Calculated properties

Compound  Symmetry  System  lab value  Method  Remark  Result
Ca3LaS4  Cmmm  -  -  vdW-DF2  doubtful: it includes the strain energy of another functional's geometry  formation energy per atom -2.45 eV/atom
Zn₂InSb₂  I4/mmm  biaxially strained by -1.2% in the (110) plane  -  hybrid DFT (HSE06)  -  calculated band gap Eg 0.00 eV
1T-palladium diselenide  P3̄m1  -  PdSe2 (Pbca): volume = 21.20 Å³/atom (diffraction)  PET-OMAD-S (machine-learned potential)  doubtful: it relaxed to a cell whose proportions differ from the given one's by over 8%  average volume per atom 19.0 A^3/atom
monoclinic aluminum niobate  -  -1.6% uniaxial strain parallel to [010]  -  AM05  -  directionally averaged hole effective mass (harmonic mean) 2.761 m₀
C₂H₁₂In₂N₂  P2₁/c  -  -  r2SCAN+D3(BJ)  -  formation energy per atom -0.02 eV/atom
C₆H₁₀Cl₄N₄Sn  P1̄  at a pressure of 1 GPa  -  HSE06+D3  -  lattice parameter a 7.029 angstrom; lattice parameter b 7.155 angstrom; unit-cell edge length c 7.324 angstrom; ρ 2.055 g/cm^3; average nearest-neighbor distance 1.283 angstrom; shortest center-to-vertex distance in the H coordination polyhedron 1.038 angstrom
LaYO2Te  I4mm  -0.8% biaxial strain in the (001) plane  -  r2SCANh  -  calculated smallest direct gap 3.292 eV
ReCo₂Si  Fm3̄m  in the MnCo₂Si lattice  -  hybrid DFT (HSE06)  -  average DOS within approximately ±0.2 eV of the Fermi level 0.242 states/eV per atom; spin polarisation in the vicinity of the Fermi level 66.46 %; maximum local spin moment 1.731 μB